1. PtCuAl (P3m1): LDA DOS within ~0.2 eV of E<sub>F</sub> 0.444 states/eV per atom, Fermi-surface average of v<sub>F</sub> 7.091 10⁵ m/s, unscreened plasma energy averaged over polarisation directions 7.099 eV, Drude plasma frequency for light polarized in the basal plane 6.720 eV, ω<sub>p</sub> ∥ c 7.802 eV, bulk resistivity × MFP, directional mean 8.025 10⁻¹⁶ Ω m²
2. hexagonal RuMg (#187): r²SCAN (remark: doubtful) DOS within ~0.2 eV of E<sub>F</sub> 1.012 states/eV per atom, Fermi-surface average of v<sub>F</sub> 2.766 10⁵ m/s
3. rhombohedral VNbCS (#160): r²SCAN DOS within ~0.2 eV of E<sub>F</sub> 0.613 states/eV per atom, Fermi-surface average of v<sub>F</sub> 3.088 10⁵ m/s, shear modulus (VRH average) 88.93 GPa, E<sub>VRH</sub> 226.8 GPa, single-crystal elastic constant C11 270.1 GPa, single-crystal elastic constant C12 48.43 GPa
4. alpha-MoB<sub>2</sub>: PBEsol DOS within ~0.2 eV of E<sub>F</sub> 0.483 states/eV per atom, Fermi-surface average of v<sub>F</sub> 6.579 10⁵ m/s, shear modulus (VRH average) 176.7 GPa, E<sub>VRH</sub> 447.8 GPa, single-crystal elastic constant C11 620.8 GPa, single-crystal elastic constant C12 142.7 GPa [experiment: MoB2 (phase not stated): Young's modulus 569 GPa]
5. tetragonal CaNi<sub>2</sub>Si<sub>2</sub> (#139): PBE DOS within ~0.2 eV of E<sub>F</sub> 0.581 states/eV per atom
6. D022 VAl<sub>3</sub>: WC DOS within ~0.2 eV of E<sub>F</sub> 0.207 states/eV per atom, Fermi-surface average of v<sub>F</sub> 2.153 10⁵ m/s
7. cubic Mo<sub>3</sub>Al (#221): vdW-DF2 DOS within ~0.2 eV of E<sub>F</sub> 0.870 states/eV per atom, Fermi-surface average of v<sub>F</sub> 4.061 10⁵ m/s
8. Li (Im-3m): PBE+D3(BJ) DOS within ~0.2 eV of E<sub>F</sub> 0.480 states/eV per atom, Fermi-surface average of v<sub>F</sub> 8.378 10⁵ m/s, unscreened plasma energy averaged over polarisation directions 6.715 eV, bulk resistivity × MFP, directional mean 9.442 10⁻¹⁶ Ω m² [experiment: plasma energy 6.4 eV (by fitting optical data)]
9. CuScAs2 (P4/nmm), same cell size and shape as YCuAs2: LDA DOS within ~0.2 eV of E<sub>F</sub> 0.303 states/eV per atom
10. CsCl-type RuAl: PW91 DOS within ~0.2 eV of E<sub>F</sub> 0.775 states/eV per atom, Fermi-surface average of v<sub>F</sub> 5.662 10⁵ m/s
11. trigonal AuCuIn<sub>2</sub> (#164): PBE DOS within ~0.2 eV of E<sub>F</sub> 0.451 states/eV per atom, Fermi-surface average of v<sub>F</sub> 9.702 10⁵ m/s
12. Nb (Im-3m): MS2 DOS within ~0.2 eV of E<sub>F</sub> 1.528 states/eV per atom, Fermi-surface average of v<sub>F</sub> 5.561 10⁵ m/s
13. hexagonal ScMgGe (#194): SCAN DOS within ~0.2 eV of E<sub>F</sub> 0.442 states/eV per atom
14. cubic ZnAgSb (#216): revTPSS DOS within ~0.2 eV of E<sub>F</sub> 0.297 states/eV per atom, Fermi-surface average of v<sub>F</sub> 10.01 10⁵ m/s
15. Ag (Fm-3m): PBEsol DOS within ~0.2 eV of E<sub>F</sub> 0.263 states/eV per atom, Fermi-surface average of v<sub>F</sub> 14.18 10⁵ m/s, shear modulus (VRH average) 35.39 GPa, E<sub>VRH</sub> 96.63 GPa, single-crystal elastic constant C11 144.7 GPa, single-crystal elastic constant C12 107.0 GPa [experiment: shear modulus 28 GPa (approximate), Young's modulus 82.7 GPa (293 K, isotropic aggregate), C11 119 GPa (single crystal), C12 93.7 GPa (single crystal, 300 K, adiabatic)]
16. fcc Al: PBEsol DOS within ~0.2 eV of E<sub>F</sub> 0.384 states/eV per atom, Fermi-surface average of v<sub>F</sub> 14.90 10⁵ m/s, shear modulus (VRH average) 35.23 GPa, E<sub>VRH</sub> 92.56 GPa, single-crystal elastic constant C11 122.3 GPa, single-crystal elastic constant C12 63.01 GPa [experiment: shear modulus 25 GPa, Young's modulus 70 GPa (thin rod), C11 106.8 GPa (single crystal, 298 K, adiabatic), C12 63 GPa (fcc)]
17. tetragonal ZrV<sub>2</sub>C<sub>3</sub> (#139): LDA DOS within ~0.2 eV of E<sub>F</sub> 0.551 states/eV per atom
18. Rb (Im-3m): LDA DOS within ~0.2 eV of E<sub>F</sub> 0.889 states/eV per atom, Fermi-surface average of v<sub>F</sub> 7.026 10⁵ m/s, shear modulus (VRH average) 0.95 GPa, E<sub>VRH</sub> 2.62 GPa, single-crystal elastic constant C11 3.87 GPa, single-crystal elastic constant C12 3.53 GPa [experiment: shear modulus 0.91 GPa (bcc, 298 K), Young's modulus 2.35 GPa (bcc, 298 K), C11 3.42 GPa (6 K), C12 2.44 GPa (single crystal, 298 K)]
19. C15 Laves phase BaRh<sub>2</sub>: PBEsol DOS within ~0.2 eV of E<sub>F</sub> 1.343 states/eV per atom, DOS spin polarization near E<sub>F</sub> -3.21 %, maximum site-projected spin moment 0.046 Bohr magnetons
20. NiAs-type ScTe, uniaxially strained by +2.4% along [0001]: PBEsol DOS within ~0.2 eV of E<sub>F</sub> 0.837 states/eV per atom, Fermi-surface average of v<sub>F</sub> 3.307 10⁵ m/s, unscreened plasma energy averaged over polarisation directions 3.292 eV, Drude plasma frequency for light polarized in the basal plane 3.074 eV, ω<sub>p</sub> ∥ c 3.690 eV, bulk resistivity × MFP, directional mean 16.33 10⁻¹⁶ Ω m²
21. hcp Mg (P63/mmc): LDA DOS within ~0.2 eV of E<sub>F</sub> 0.420 states/eV per atom, shear modulus (VRH average) 20.90 GPa, E<sub>VRH</sub> 53.37 GPa, single-crystal elastic constant C11 68.01 GPa, single-crystal elastic constant C12 27.75 GPa, single-crystal elastic constant C13 23.48 GPa [experiment: shear modulus 17.3 GPa (hcp, polycrystal), Young's modulus 45 GPa (hcp, 298 K), C11 59.7 GPa (hcp, single crystal, 298 K), C12 26.2 GPa (experimental value quoted from the AIP Handbook), C13 21.4 GPa (single crystal, 298 K, adiabatic, ultrasonic pulse)]
22. rutile-type PdF2 (P42/mnm): PBEsol DOS within ~0.2 eV of E<sub>F</sub> 0.765 states/eV per atom
23. Li2PtSb (F-43m): PBEsol DOS within ~0.2 eV of E<sub>F</sub> 0.300 states/eV per atom, Fermi-surface average of v<sub>F</sub> 8.374 10⁵ m/s, shear modulus (VRH average) 33.11 GPa, E<sub>VRH</sub> 88.48 GPa, single-crystal elastic constant C11 106.2 GPa, single-crystal elastic constant C12 81.85 GPa
24. trigonal HfNb<sub>2</sub>CN<sub>2</sub> (#164): PBE DOS within ~0.2 eV of E<sub>F</sub> 0.380 states/eV per atom